Relaxed structures from a DFT study of interstitial W in Sb2Te3 (R-3m)

They can include metastable forms and reference structures, such as a clean host or a free molecule. Learned potentials proposed many of the starting structures, and made any amorphous part.

A periodic cell (Sb20Te30W, charge -2, net moment 2 μB), relaxed in HSE06 with forces of up to 0.13 eV/Å left:
51
Lattice="10.7161 -3.7122 0 -4.2864 2.4748 -10.3073 0 14.8487 0" pbc="T T T"
Te -2.123 6.211 -10.294
Te 6.347 6.266 -10.293
Te 2.26 6.241 -10.246
W 4.315 7.433 -8.594
Sb 2.145 1.221 -8.358
Sb 6.498 1.174 -8.406
Sb 0.088 5.003 -8.365
Sb -2.144 16.115 -8.405
Sb 4.332 4.745 -8.282
Sb -2.211 8.699 -8.298
Sb 1.969 8.74 -8.34
Sb 4.281 12.303 -8.35
Sb 0.001 12.388 -8.304
Sb 6.598 8.758 -8.217
Te 4.278 -0.047 -6.749
Te -2.129 3.688 -6.723
Te -0.041 14.863 -6.673
Te 2.12 3.734 -6.612
Te 6.501 3.659 -6.595
Te -0.03 7.408 -6.625
Te 2.12 11.203 -6.612
Te 6.428 11.29 -6.613
Te -2.117 11.101 -6.537
Te 4.203 7.519 -5.999
Te 6.384 6.156 -3.859
Te -0.051 9.885 -3.886
Te 8.675 2.418 -3.78
Te 6.486 -1.157 -3.69
Te 4.308 2.443 -3.657
Te 2.152 6.119 -3.68
Te 8.528 9.762 -3.748
Te 0.038 2.491 -3.643
Te 4.3 9.916 -3.63
Te 2.126 13.616 -3.634
Sb 8.615 4.99 -2.289
Sb 4.304 4.999 -2.062
Sb -0.066 12.327 -2.098
Sb 8.53 -2.386 -2.007
Sb 6.471 1.21 -2.046
Sb 2.117 1.252 -1.952
Sb -0.013 5.006 -1.963
Sb 6.44 8.645 -2.022
Sb 2.202 8.67 -1.964
Sb 4.187 12.35 -1.88
Te 4.137 7.496 -0.155
Te 8.572 -0.176 -0.109
Te 2.185 11.178 -0.118
Te 4.334 0.04 -0.021
Te 8.572 7.254 -0.042
Te 6.418 11.098 -0.022
Te -0.019 14.784 -0.047

A periodic cell (Sb20Te30W, charge +1, net moment 1 μB), relaxed in HSE06:
51
Lattice="10.7161 -3.7122 0 -4.2864 2.4748 -10.3073 0 14.8487 0" pbc="T T T"
Te 6.34 6.26 -10.258
Te 4.284 9.754 -10.279
Te 2.28 6.282 -10.232
W 4.346 7.421 -8.579
Sb 2.136 1.192 -8.353
Sb 6.464 1.152 -8.433
Sb 1.954 8.785 -8.428
Sb 4.257 12.325 -8.378
Sb -0.003 12.399 -8.355
Sb -2.119 16.141 -8.409
Sb 4.316 4.676 -8.295
Sb 0.074 5.021 -8.344
Sb -2.201 8.692 -8.277
Sb 6.666 8.836 -8.239
Te 4.284 -0.016 -6.738
Te -2.132 3.71 -6.738
Te 2.096 11.21 -6.658
Te 6.422 11.269 -6.651
Te -0.033 14.877 -6.703
Te 2.13 3.709 -6.637
Te 6.466 3.652 -6.628
Te -0.02 7.441 -6.628
Te -2.101 11.16 -6.551
Te 4.27 7.487 -6.107
Te -0.033 9.946 -3.923
Te 8.646 2.449 -3.775
Te 6.419 6.148 -3.796
Te 8.512 9.867 -3.75
Te 6.45 -1.153 -3.691
Te 4.292 2.463 -3.662
Te 2.162 6.107 -3.679
Te 2.124 13.644 -3.653
Te 0.008 2.522 -3.619
Te 4.272 9.922 -3.622
Sb 8.627 4.978 -2.325
Sb -0.044 12.373 -2.156
Sb 6.44 1.221 -2.06
Sb 8.531 -2.437 -2.019
Sb -0.026 4.973 -1.96
Sb 4.273 4.981 -2.042
Sb 2.152 8.703 -1.988
Sb 6.397 8.673 -2.024
Sb 2.118 1.281 -1.932
Sb 4.212 12.436 -1.906
Te 4.103 7.538 -0.175
Te 2.166 11.209 -0.156
Te 8.579 -0.139 -0.108
Te -0.025 14.815 -0.066
Te 4.322 0.061 -0.047
Te 2.161 3.759 -0.011
Te 6.414 11.125 -0.05

A periodic cell (Sb20Te30W, net moment 2 μB), relaxed in HSE06 with forces of up to 0.12 eV/Å left:
51
Lattice="10.7161 -3.7122 0 -4.2864 2.4748 -10.3073 0 14.8487 0" pbc="T T T"
Te 6.35 6.244 -10.282
Te 2.255 6.264 -10.264
Te 4.272 9.746 -10.304
W 4.319 7.384 -8.619
Sb 6.488 1.16 -8.426
Sb 0.063 5.035 -8.355
Sb 1.969 8.786 -8.392
Sb 4.261 12.321 -8.373
Sb -2.126 16.133 -8.418
Sb 2.136 1.212 -8.339
Sb 4.327 4.681 -8.263
Sb -2.205 8.717 -8.285
Sb -0.005 12.409 -8.339
Sb 6.615 8.813 -8.234
Te 4.285 -0.024 -6.744
Te -2.142 3.717 -6.72
Te -0.031 14.887 -6.689
Te 2.123 3.743 -6.614
Te 6.482 3.665 -6.617
Te -0.026 7.445 -6.63
Te 2.109 11.207 -6.637
Te 6.421 11.263 -6.64
Te -2.111 11.171 -6.535
Te 4.287 7.46 -6.083
Te -0.057 9.922 -3.917
Te 8.633 2.446 -3.8
Te 6.421 6.165 -3.82
Te 8.525 9.851 -3.77
Te 6.452 -1.178 -3.705
Te 4.293 2.462 -3.663
Te 2.164 6.138 -3.701
Te 0.023 2.5 -3.648
Te 4.279 9.935 -3.622
Te 2.129 13.635 -3.64
Sb 8.619 4.992 -2.285
Sb -0.058 12.355 -2.167
Sb 6.451 1.211 -2.073
Sb 4.29 4.997 -2.062
Sb 8.53 -2.406 -2.017
Sb -0.039 4.988 -2.009
Sb 2.178 8.684 -1.977
Sb 6.402 8.672 -2.036
Sb 2.121 1.28 -1.933
Sb 4.205 12.404 -1.892
Te 4.122 7.53 -0.18
Te 8.579 -0.118 -0.12
Te 2.161 11.209 -0.119
Te -0.024 14.813 -0.059
Te 4.325 0.068 -0.034
Te 2.162 3.771 -0.01
Te 6.421 11.133 -0.03

A periodic cell (Sb20Te30W), relaxed in HSE06 with forces of up to 0.14 eV/Å left:
51
Lattice="10.7161 -3.7122 0 -4.2864 2.4748 -10.3073 0 14.8487 0" pbc="T T T"
Te 4.277 9.742 -10.271
Te 2.284 6.279 -10.199
Te 6.316 6.273 -10.218
W 4.309 7.443 -8.518
Sb 6.471 1.163 -8.435
Sb 1.937 8.803 -8.401
Sb 4.261 12.323 -8.373
Sb -0.011 12.401 -8.359
Sb -2.152 16.144 -8.44
Sb 2.126 1.207 -8.338
Sb 4.323 4.719 -8.325
Sb 0.08 5.024 -8.339
Sb -2.21 8.692 -8.268
Sb 6.646 8.802 -8.289
Te -2.137 3.686 -6.754
Te 4.281 -0.015 -6.748
Te 6.437 11.277 -6.676
Te -0.049 14.859 -6.712
Te 2.123 3.706 -6.639
Te 6.477 3.654 -6.619
Te -0.025 7.437 -6.62
Te -2.111 11.14 -6.571
Te 2.093 11.231 -6.642
Te 4.263 7.522 -6.061
Te -0.034 9.937 -3.919
Te 8.687 2.445 -3.767
Te 6.431 6.138 -3.789
Te 8.5 9.796 -3.779
Te 6.485 -1.113 -3.711
Te 4.296 2.447 -3.669
Te 2.175 6.098 -3.675
Te 0.025 2.55 -3.616
Te 4.283 9.93 -3.611
Te 2.106 13.645 -3.645
Sb 8.637 4.983 -2.31
Sb -0.07 12.368 -2.167
Sb 6.447 1.22 -2.068
Sb 4.283 4.979 -2.051
Sb 8.518 -2.402 -2.04
Sb -0.033 4.974 -1.951
Sb 2.172 8.703 -1.992
Sb 6.41 8.681 -2.006
Sb 2.119 1.287 -1.922
Sb 4.202 12.435 -1.898
Te 4.096 7.513 -0.185
Te 2.201 11.213 -0.186
Te 8.574 -0.183 -0.149
Te 4.332 0.067 -0.054
Te 6.422 11.128 -0.06
Te 10.688 11.095 -0.057
Te 2.175 3.741 -0.001

A periodic cell (Sb20Te30W, charge -2), relaxed in HSE06:
51
Lattice="10.7161 -3.7122 0 -4.2864 2.4748 -10.3073 0 14.8487 0" pbc="T T T"
Te 6.325 6.257 -10.283
Te 2.144 13.632 -10.302
Te 2.266 6.248 -10.246
W 4.301 7.406 -8.56
Sb 6.53 1.189 -8.425
Sb -2.142 16.15 -8.438
Sb 2.12 1.245 -8.334
Sb 4.284 4.679 -8.324
Sb 0.081 5.049 -8.343
Sb -2.21 8.753 -8.285
Sb 2.02 8.843 -8.349
Sb 6.527 8.841 -8.272
Sb 4.295 12.348 -8.284
Sb -0.013 12.462 -8.32
Te 4.281 -0.01 -6.737
Te -2.139 3.725 -6.713
Te 6.492 3.675 -6.621
Te -0.027 7.466 -6.644
Te -2.147 11.177 -6.57
Te 2.117 11.262 -6.573
Te 6.468 11.359 -6.566
Te -0.027 14.938 -6.634
Te 2.114 3.833 -6.538
Te 4.25 7.3 -6.031
Te 8.663 2.387 -3.863
Te -0.06 9.883 -3.914
Te 6.483 -1.167 -3.757
Te 6.418 6.16 -3.804
Te 8.527 9.737 -3.839
Te 0.044 2.486 -3.718
Te 4.289 2.451 -3.679
Te 2.14 6.142 -3.691
Te 4.281 9.867 -3.677
Te 2.117 13.598 -3.628
Sb 8.635 4.99 -2.251
Sb -0.085 12.335 -2.196
Sb 8.533 -2.365 -2.073
Sb 6.473 1.194 -2.1
Sb 4.285 5.006 -2.076
Sb 6.398 8.719 -2.058
Sb -0.078 4.999 -2.029
Sb 2.18 8.656 -1.952
Sb 2.111 1.275 -1.941
Sb 4.211 12.348 -1.861
Te 8.575 -0.18 -0.192
Te 4.138 7.519 -0.173
Te 2.197 11.213 -0.102
Te 4.341 0.047 -0.05
Te 2.166 3.745 -0.006
Te 8.559 7.233 -0.022
Te 10.689 11.081 -0.047

A periodic cell (Sb20Te30W, charge +1, net moment 3 μB), relaxed in DD-RSH-CAM:
51
Lattice="10.7161 -3.7122 0 -4.2864 2.4748 -10.3073 0 14.8487 0" pbc="T T T"
Te 2.143 6.182 -10.296
Te -4.272 9.872 -10.293
Te 4.283 9.901 -10.275
Sb 6.445 1.117 -8.424
Sb 2.178 1.204 -8.443
Sb -0.028 4.819 -8.386
Sb 4.233 4.988 -8.369
Sb 6.383 8.61 -8.375
Sb 2.151 8.749 -8.366
Sb -0.032 12.343 -8.386
Sb -2.159 15.966 -8.41
Sb 4.263 12.356 -8.343
Sb -2.154 8.545 -8.237
Te 4.268 0.024 -6.702
Te -2.171 3.639 -6.723
Te 2.085 3.709 -6.692
Te 4.241 7.434 -6.658
Te 6.385 11.147 -6.682
Te -0.012 14.829 -6.729
Te 6.377 3.658 -6.565
Te 0.038 7.374 -6.562
Te 2.097 11.179 -6.625
Te -2.215 11.346 -6.421
W -2.154 8.743 -5.476
Te 4.272 2.432 -3.751
Te 8.596 2.644 -3.753
Te 6.556 6.08 -3.756
Te -0.107 9.771 -3.819
Te 2.114 13.501 -3.812
Te 6.395 -1.232 -3.707
Te -0.016 2.477 -3.718
Te 2.204 6.131 -3.716
Te 4.31 9.808 -3.734
Te 8.571 9.995 -3.746
Sb 2.095 1.219 -2.054
Sb 4.208 12.32 -2.075
Sb -0.065 12.405 -2.15
Sb 8.525 -2.431 -1.981
Sb 6.371 1.249 -2.033
Sb 4.294 4.846 -2.01
Sb 0.056 4.927 -2.04
Sb 2.219 8.551 -1.996
Sb 6.434 8.658 -2.025
Sb 8.624 4.92 -1.84
Te 2.135 3.649 -0.179
Te 4.279 0.006 -0.096
Te 4.287 7.401 -0.098
Te 2.107 11.096 -0.066
Te 6.383 11.101 -0.058
Te -0.026 14.821 -0.072
Te 8.573 0.023 -0.034

A periodic cell (Sb20Te30W, charge +1, net moment 1 μB), relaxed in DD-RSH-CAM:
51
Lattice="10.7161 -3.7122 0 -4.2864 2.4748 -10.3073 0 14.8487 0" pbc="T T T"
Te 2.145 6.17 -10.3
Te -4.26 9.868 -10.281
Te 4.255 9.891 -10.28
Sb 6.453 1.103 -8.427
Sb 2.168 1.213 -8.433
Sb -0.025 4.848 -8.386
Sb 4.232 4.986 -8.358
Sb 6.398 8.604 -8.359
Sb 2.16 8.738 -8.364
Sb -0.048 12.341 -8.383
Sb -2.158 15.972 -8.401
Sb 4.269 12.341 -8.346
Sb -2.14 8.552 -8.191
Te 4.29 0.046 -6.704
Te -2.161 3.663 -6.715
Te 2.086 3.7 -6.71
Te 4.228 7.455 -6.664
Te 6.384 11.154 -6.683
Te 0 14.828 -6.735
Te 2.081 11.175 -6.641
Te 6.381 3.663 -6.55
Te 0.09 7.335 -6.512
Te -2.23 11.354 -6.407
W -2.143 8.733 -5.491
Te 4.287 2.417 -3.757
Te 8.6 2.646 -3.786
Te -0.147 9.766 -3.836
Te 2.101 13.496 -3.807
Te 6.386 -1.24 -3.721
Te -0.03 2.477 -3.722
Te 2.227 6.117 -3.707
Te 6.539 6.091 -3.728
Te 4.308 9.811 -3.728
Te 8.561 10.019 -3.75
Sb -0.094 12.427 -2.165
Sb 2.089 1.228 -2.068
Sb 4.212 12.328 -2.062
Sb 8.515 -2.412 -1.991
Sb 6.37 1.236 -2.044
Sb 4.288 4.813 -1.983
Sb 0.061 4.945 -2.048
Sb 2.253 8.542 -1.987
Sb 6.447 8.648 -2.012
Sb 8.63 4.895 -1.838
Te 2.135 3.669 -0.196
Te 4.268 -0.008 -0.111
Te 4.264 7.403 -0.135
Te 2.079 11.104 -0.078
Te 6.382 11.093 -0.074
Te -0.023 14.823 -0.079
Te 8.606 0.032 -0.022

A periodic cell (Sb20Te30W, charge -1, net moment 1 μB), relaxed in DD-RSH-CAM with forces of up to 0.11 eV/Å left:
51
Lattice="10.7161 -3.7122 0 -4.2864 2.4748 -10.3073 0 14.8487 0" pbc="T T T"
Te 2.257 6.263 -10.259
Te 6.342 6.257 -10.249
W 4.282 7.44 -8.592
Sb 6.486 1.185 -8.414
Sb 4.268 12.322 -8.366
Sb -2.144 16.119 -8.434
Sb 2.125 1.231 -8.341
Sb 4.338 4.728 -8.305
Sb 0.065 5.022 -8.331
Sb -2.206 8.725 -8.268
Sb 1.949 8.821 -8.35
Sb -0.021 12.403 -8.344
Sb 6.599 8.802 -8.241
Te 4.29 -0.025 -6.739
Te -2.146 3.694 -6.701
Te -0.05 14.87 -6.671
Te 2.118 3.734 -6.582
Te 6.498 3.671 -6.56
Te -0.032 7.443 -6.574
Te 2.097 11.246 -6.58
Te 6.435 11.309 -6.599
Te -2.117 11.161 -6.499
Te 4.276 7.493 -6.063
Te 6.431 6.15 -3.859
Te -0.035 9.911 -3.938
Te 8.664 2.407 -3.842
Te 2.173 6.121 -3.751
Te 8.525 9.792 -3.795
Te 6.455 -1.171 -3.739
Te 0.03 2.525 -3.663
Te 4.304 2.452 -3.7
Te 2.123 13.642 -3.663
Te 4.274 9.936 -3.646
Sb 8.621 4.967 -2.292
Sb 8.528 -2.422 -2.053
Sb 6.467 1.218 -2.06
Sb 4.296 4.998 -2.077
Sb -0.062 12.357 -2.137
Sb -0.039 5.004 -1.985
Sb 2.165 8.686 -2.016
Sb 6.41 8.666 -2.014
Sb 2.128 1.29 -1.945
Sb 4.218 12.418 -1.91
Te 4.123 7.511 -0.188
Te 8.582 -0.166 -0.145
Te 10.686 11.087 -0.065
Te 2.173 11.187 -0.141
Te 4.326 0.071 -0.026
Te 2.173 3.765 0
Te 8.557 7.271 -0.037
Te 6.419 11.124 -0.035

A periodic cell (Sb20Te30W, charge -2, net moment 2 μB), relaxed in DD-RSH-CAM:
51
Lattice="10.7161 -3.7122 0 -4.2864 2.4748 -10.3073 0 14.8487 0" pbc="T T T"
Te -2.118 6.219 -10.297
Te 2.248 6.246 -10.266
Te 6.349 6.259 -10.3
W 4.312 7.443 -8.615
Sb 2.142 1.217 -8.354
Sb 6.495 1.179 -8.404
Sb 0.075 4.999 -8.353
Sb -2.131 16.103 -8.402
Sb 4.331 4.745 -8.265
Sb -2.207 8.708 -8.296
Sb 1.968 8.766 -8.327
Sb 4.276 12.295 -8.342
Sb -0.005 12.39 -8.309
Sb 6.592 8.777 -8.185
Te 4.291 -0.049 -6.729
Te -2.138 3.687 -6.687
Te 2.118 3.737 -6.571
Te 6.498 3.661 -6.551
Te -0.035 7.415 -6.581
Te 2.104 11.221 -6.558
Te 6.434 11.316 -6.564
Te -0.045 14.862 -6.634
Te -2.106 11.117 -6.491
Te 4.21 7.5 -6.017
Te 6.387 6.15 -3.891
Te -0.02 9.885 -3.917
Te 8.669 2.394 -3.823
Te 8.541 9.777 -3.764
Te 6.462 -1.183 -3.713
Te 4.316 2.449 -3.691
Te 0.033 2.478 -3.675
Te 2.144 6.121 -3.727
Te 4.294 9.904 -3.66
Te 2.139 13.617 -3.661
Sb 8.62 4.973 -2.305
Sb 4.291 5 -2.071
Sb -0.049 12.326 -2.086
Sb 8.534 -2.418 -2.022
Sb 6.472 1.219 -2.041
Sb 2.13 1.26 -1.964
Sb -0.011 5.001 -1.968
Sb 6.436 8.638 -2.021
Sb 2.178 8.668 -1.989
Sb 4.212 12.36 -1.901
Te 4.146 7.493 -0.154
Te 8.574 -0.16 -0.097
Te 8.574 7.257 -0.067
Te 2.168 11.161 -0.107
Te -0.018 14.783 -0.051
Te 4.326 0.038 -0.017
Te 6.418 11.096 -0.015

A periodic cell (Sb20Te30W, net moment 2 μB), relaxed in DD-RSH-CAM:
51
Lattice="10.7161 -3.7122 0 -4.2864 2.4748 -10.3073 0 14.8487 0" pbc="T T T"
Te 6.357 6.24 -10.282
Te 2.25 6.264 -10.273
W 4.316 7.406 -8.63
Sb 6.483 1.171 -8.413
Sb 1.96 8.795 -8.367
Sb 4.263 12.323 -8.365
Sb -2.126 16.124 -8.405
Sb 2.137 1.221 -8.329
Sb 4.325 4.695 -8.264
Sb 0.058 5.023 -8.342
Sb -2.202 8.721 -8.276
Sb -0.012 12.407 -8.333
Sb 6.619 8.815 -8.205
Te 4.289 -0.021 -6.723
Te -2.145 3.723 -6.691
Te -0.033 14.888 -6.663
Te 6.484 3.672 -6.585
Te 2.122 3.755 -6.576
Te -0.027 7.444 -6.596
Te 2.104 11.223 -6.6
Te 6.423 11.283 -6.598
Te -2.105 11.175 -6.485
Te 4.285 7.468 -6.086
Te 6.428 6.161 -3.853
Te -0.041 9.905 -3.948
Te 8.631 2.434 -3.832
Te 8.528 9.843 -3.797
Te 6.437 -1.202 -3.734
Te 0.021 2.49 -3.677
Te 4.299 2.459 -3.689
Te 2.161 6.133 -3.741
Te 4.269 9.936 -3.654
Te 2.136 13.64 -3.669
Sb 8.618 4.978 -2.291
Sb -0.052 12.354 -2.165
Sb 6.456 1.21 -2.076
Sb 4.293 4.996 -2.074
Sb 8.537 -2.425 -2.033
Sb -0.036 4.988 -2.015
Sb 2.164 8.687 -2.001
Sb 6.397 8.667 -2.042
Sb 2.124 1.279 -1.945
Sb 4.218 12.411 -1.911
Te 4.132 7.519 -0.176
Te 8.579 -0.121 -0.122
Te 2.145 11.196 -0.108
Te -0.024 14.806 -0.065
Te 4.325 0.07 -0.03
Te 2.165 3.775 -0.009
Te 8.555 7.286 -0.015
Te 6.417 11.134 -0.026

A periodic cell (Sb20Te30W), relaxed in DD-RSH-CAM with forces of up to 0.17 eV/Å left:
51
Lattice="10.7161 -3.7122 0 -4.2864 2.4748 -10.3073 0 14.8487 0" pbc="T T T"
Te 6.318 6.263 -10.254
Te 2.267 6.27 -10.228
W 4.31 7.456 -8.564
Sb 2.132 1.21 -8.357
Sb 6.47 1.171 -8.43
Sb 1.943 8.812 -8.388
Sb 4.267 12.329 -8.37
Sb -0.016 12.402 -8.35
Sb -2.138 16.129 -8.438
Sb 4.316 4.716 -8.305
Sb 0.065 5.016 -8.329
Sb -2.204 8.695 -8.276
Sb 6.637 8.819 -8.249
Te 4.285 -0.018 -6.739
Te -2.147 3.683 -6.738
Te -0.043 14.867 -6.697
Te 2.115 3.698 -6.612
Te 6.479 3.661 -6.586
Te -0.028 7.448 -6.6
Te 2.098 11.23 -6.611
Te 6.424 11.292 -6.625
Te -2.112 11.139 -6.535
Te 4.269 7.515 -6.082
Te -0.018 9.937 -3.933
Te 8.676 2.422 -3.805
Te 6.435 6.145 -3.809
Te 8.517 9.813 -3.769
Te 6.454 -1.15 -3.703
Te 4.306 2.457 -3.687
Te 2.165 6.103 -3.703
Te 2.124 13.644 -3.663
Te 0.026 2.545 -3.64
Te 4.279 9.941 -3.622
Sb 8.625 4.967 -2.32
Sb 6.459 1.228 -2.061
Sb 4.286 4.982 -2.058
Sb -0.055 12.369 -2.145
Sb 8.536 -2.421 -2.045
Sb -0.04 4.988 -1.96
Sb 2.147 8.7 -2.011
Sb 6.407 8.671 -2.008
Sb 2.123 1.284 -1.94
Sb 4.216 12.439 -1.909
Te 4.108 7.511 -0.178
Te 2.184 11.187 -0.159
Te 8.575 -0.167 -0.133
Te 6.424 11.124 -0.051
Te 10.688 11.093 -0.059
Te 4.326 0.074 -0.038
Te 2.176 3.757 -0.002
Te 8.567 7.267 -0.01

A periodic cell (Sb20Te30W, charge -2), relaxed in DD-RSH-CAM with forces of up to 0.11 eV/Å left:
51
Lattice="10.7161 -3.7122 0 -4.2864 2.4748 -10.3073 0 14.8487 0" pbc="T T T"
Te 6.338 6.249 -10.276
Te 2.249 6.258 -10.28
Te 2.147 13.62 -10.297
W 4.284 7.43 -8.604
Sb 6.507 1.195 -8.417
Sb -2.13 16.117 -8.415
Sb 2.135 1.254 -8.324
Sb 4.295 4.705 -8.311
Sb 0.058 5.038 -8.335
Sb -2.205 8.76 -8.283
Sb 1.989 8.858 -8.329
Sb 4.29 12.323 -8.31
Sb -0.026 12.446 -8.318
Sb 6.542 8.836 -8.241
Te 4.296 -0.018 -6.723
Te -2.15 3.723 -6.673
Te 6.494 3.691 -6.58
Te -0.033 7.467 -6.594
Te -0.029 14.927 -6.607
Te 2.106 3.82 -6.517
Te -2.146 11.194 -6.502
Te 2.105 11.282 -6.533
Te 6.471 11.347 -6.529
Te 4.278 7.359 -6.057
Te -0.045 9.887 -3.952
Te 8.65 2.37 -3.904
Te 6.459 -1.211 -3.77
Te 2.156 6.135 -3.768
Te 6.438 6.163 -3.848
Te 8.539 9.764 -3.815
Te 0.037 2.479 -3.742
Te 4.298 2.453 -3.706
Te 4.264 9.886 -3.699
Te 2.134 13.607 -3.658
Sb 8.625 4.961 -2.273
Sb 8.548 -2.415 -2.067
Sb 6.469 1.194 -2.078
Sb 4.286 5.011 -2.084
Sb -0.058 12.328 -2.144
Sb 2.123 1.279 -1.959
Sb -0.066 4.996 -2.043
Sb 2.154 8.662 -1.998
Sb 6.391 8.692 -2.029
Sb 4.235 12.371 -1.898
Te 8.584 -0.164 -0.17
Te 4.129 7.518 -0.175
Te 8.55 7.256 -0.06
Te 2.18 11.184 -0.098
Te -0.025 14.787 -0.061
Te 4.331 0.055 -0.035
Te 2.172 3.771 -0.001

A periodic cell (Sb20Te30W, charge +2, net moment 2 μB), relaxed in HSE06:
51
Lattice="10.7161 -3.7122 0 -4.2864 2.4748 -10.3073 0 14.8487 0" pbc="T T T"
Te 2.183 6.213 -10.296
Te 4.263 9.922 -10.283
Te -0.008 9.884 -10.208
Te 2.114 13.609 -10.203
Sb 2.032 8.742 -8.48
Sb 6.436 1.142 -8.38
Sb 0.027 4.954 -8.363
Sb 4.181 12.41 -8.406
Sb -2.101 16.081 -8.432
Sb 2.138 1.229 -8.336
Sb 4.336 4.863 -8.341
Sb -2.164 8.657 -8.175
Sb 0.022 12.444 -8.173
Sb 6.311 8.701 -8.141
Te 4.269 0.037 -6.687
Te 6.406 3.641 -6.661
Te -2.129 3.68 -6.733
Te 2.142 3.751 -6.695
Te -0.027 7.425 -6.665
Te 4.225 7.411 -6.565
Te 2.103 11.195 -6.644
Te -0.033 14.924 -6.608
Te 6.368 11.228 -6.542
Te -1.943 11.035 -6.281
W 6.493 8.646 -5.413
Te 4.405 9.82 -3.756
Te 6.447 -1.127 -3.695
Te -0.031 2.435 -3.66
Te 2.146 6.108 -3.686
Te 6.453 6.343 -3.671
Te 0.132 9.806 -3.651
Te 8.438 9.78 -3.726
Te 2.192 13.572 -3.662
Te 4.259 2.508 -3.639
Te 8.587 2.497 -3.631
Sb 8.496 -2.397 -2.09
Sb 2.178 8.545 -2.071
Sb 2.079 1.27 -1.973
Sb 6.41 1.327 -1.986
Sb 4.303 12.414 -2.041
Sb 8.695 4.92 -1.945
Sb -0.022 4.975 -1.917
Sb 4.217 4.953 -1.949
Sb 0.205 12.271 -1.895
Sb 6.5 8.625 -1.806
Te 0.028 7.438 -0.102
Te 2.163 11.132 -0.12
Te 4.277 -0.041 -0.024
Te 8.554 -0.018 -0.026
Te 2.15 3.754 -0.047
Te 10.695 11.12 -0.037

A periodic cell (Sb20Te30W, charge +1, net moment 1 μB), relaxed in DD-RSH-CAM with forces of up to 0.11 eV/Å left:
51
Lattice="10.7161 -3.7122 0 -4.2864 2.4748 -10.3073 0 14.8487 0" pbc="T T T"
Te 6.343 6.257 -10.258
Te 4.278 9.757 -10.282
Te 2.271 6.28 -10.229
W 4.34 7.425 -8.586
Sb 6.46 1.153 -8.428
Sb 1.954 8.785 -8.408
Sb 4.258 12.317 -8.373
Sb -2.124 16.14 -8.406
Sb 2.137 1.2 -8.343
Sb 4.319 4.687 -8.272
Sb 0.074 5.024 -8.334
Sb -2.201 8.693 -8.274
Sb -0.012 12.396 -8.345
Sb 6.653 8.832 -8.223
Te 4.281 -0.016 -6.71
Te -2.138 3.71 -6.711
Te -0.034 14.877 -6.675
Te 6.479 3.649 -6.586
Te 2.125 3.712 -6.593
Te -0.021 7.442 -6.59
Te 2.092 11.217 -6.615
Te 6.421 11.289 -6.611
Te -2.1 11.156 -6.508
Te 4.272 7.487 -6.106
Te -0.017 9.935 -3.956
Te 8.652 2.45 -3.814
Te 6.427 6.144 -3.839
Te 8.506 9.866 -3.786
Te 6.446 -1.164 -3.725
Te 4.294 2.459 -3.689
Te 2.156 6.106 -3.719
Te 4.267 9.93 -3.653
Te 2.13 13.643 -3.683
Te 0.016 2.525 -3.645
Sb 8.628 4.974 -2.329
Sb -0.048 12.368 -2.17
Sb 6.449 1.222 -2.071
Sb 4.28 4.982 -2.057
Sb 8.533 -2.439 -2.029
Sb -0.028 4.98 -1.967
Sb 2.148 8.704 -2
Sb 6.392 8.67 -2.038
Sb 2.119 1.275 -1.936
Sb 4.217 12.437 -1.914
Te 4.12 7.523 -0.171
Te 2.153 11.204 -0.156
Te 8.576 -0.13 -0.102
Te 6.415 11.129 -0.051
Te -0.028 14.809 -0.065
Te 4.328 0.069 -0.047
Te 2.166 3.759 -0.015
